Computed values

| formula | symmetry | system | method | remark | result | experiment |
|---|---|---|---|---|---|---|
| MgCd3S2Se2 | R3m, #160 | (0001) plane strained biaxially by +2% | HSE06 hybrid DFT | - | computed VBM–CBM gap 1.07 eV | - |
| NaTbO2 | I41/amd | - | r2SCAN meta-GGA | - | ΔE_f -3.10 eV/atom | - |
| NaAlTiSe4 | I-4, #82 | - | HSE06 hybrid DFT | - | ΔE_f -1.11 eV/atom | - |
| NbMoSe4 | Cmm2, #35 | - | GFN1-xTB (tight binding) | doubtful: it relaxed to a cell whose proportions differ from the given one's by over 8%; without LO-TO splitting | highest optical phonon frequency at Γ 278 cm-1 | - |
| TaSn3S2Se6 | P2/m, #10 | - | rev-vdW-DF2 | - | average volume per atom 25.0 Å3/atom | - |
| Ta3Co5 | Cmmm, #65 | - | EAM (force field) | doubtful: it relaxed to a cell whose proportions differ from the given one's by over 8% | Hill-averaged shear modulus G_H 72.61 GPa; modulus of elasticity (Hill average) 195.2 GPa; Poisson's ratio from the Hill-averaged bulk and shear moduli 0.344; isotropic aggregate V_P 4.787 km s⁻¹; transverse sound velocity v_t of the polycrystalline aggregate 2.335 km s⁻¹; Debye temperature Θ_D from the average sound velocity 331.7 K | - |
| MnTe | F-43m | -1.5% biaxial strain in the (111) plane | DFT-LDA | - | magnetic moment per atom 2.23 μ_B/atom | - |
| La2FeO4 | I4/mmm | - | GGA-PBEsol | - | length of lattice vector a 3.764 Å; cell parameter along the c axis 12.86 Å; density 7.250 g/cc; mean nearest-neighbour distance 2.131 Å | - |
| spinel Ni3S4 | - | - | MACE-MPA-0 (machine-learned potential) | - | average volume per atom 15.2 Å3/atom | volume 16.05 Å³/atom (diffraction) |
| NbIr | Pmma | - | GGA-PBEsol | - | electronic density of states near the Fermi level (within about 0.4 eV) 0.846 states/eV per atom | - |
| MgSnS2 | P4/nmm, #129 | - | N12-SX | - | computed VBM–CBM gap 1.21 eV | - |
| V5Ir4Pd | P4/mmm | on the lattice of Nb5Ir4Pd | r2SCAN meta-GGA | - | electronic density of states near the Fermi level (within about 0.2 eV) 1.232 states/eV per atom | - |
| Zr6IrCo | I4/mmm, #139 | - | GGA-PBEsol | - | magnetic moment per atom 0.12 μ_B/atom | - |
| face-centered cubic Ti | - | - | PET-MAD-S 1.6 (machine-learned potential) | - | Hill-averaged shear modulus G_H 20.33 GPa; modulus of elasticity (Hill average) 56.55 GPa; Poisson's ratio from the Hill-averaged bulk and shear moduli 0.391; isotropic aggregate V_P 5.027 km s⁻¹; transverse sound velocity v_t of the polycrystalline aggregate 2.129 km s⁻¹; Debye temperature Θ_D from the average sound velocity 274.9 K | Ti (P63/mmc): shear modulus 44 GPa, Young's modulus 120 GPa (typical value), longitudinal speed of sound 6.1 km/s (isotropic), transverse speed of sound 3125 m/s (298 K); Ti (α (hcp), P63/mmc): Poisson's ratio 0.33 (293 K); Ti (α, A3, P63/mmc): Debye temperature 415 K |
| Sc2Ti3N4 | P-3m1 | +1% biaxial strain in the (0001) plane | r2SCAN meta-GGA | - | length of lattice vector a 3.101 Å; cell parameter along the c axis 12.38 Å; density 4.662 g/cc; mean nearest-neighbour distance 2.150 Å; minimum first-shell coordination distance d_min of Ti 2.110 Å; longest Ti–neighbour distance in the first coordination sphere 2.144 Å | - |
| Sr2LuAsO6 | C2/m | - | MACE-MPA-0 (machine-learned potential) | - | average volume per atom 12.9 Å3/atom | - |